Calculated properties

PBE predicts that ZrAl$_2$ (space group P6/mmm, hexagonal) has a heat of formation of -0.44 eV/atom. As measured, ZrAl2 (P63/mmc) has a formation enthalpy of -162 kJ/mol (Knudsen effusion).
B3LYP gives ordered Sc$_{0.5}$Al$_{0.5}$N (space group P4/mmm, tetragonal) (uniaxial strain ∥ [110]: +3.6%, transverse dimensions constant) a calculated electronic band gap of 2.34 eV.
GFN1-xTB (tight binding) predicts that B$_3$N$_2$P (space group I$\bar{4}$m2, tetragonal) (remark: doubtful) has a hole effective mass (harmonic mean over directions) of 0.464 m_e.
PBEsol predicts that Ca$_2$PCl (space group R$\bar{3}$m, rhombohedral) has an average electron effective mass of 0.45 m_e.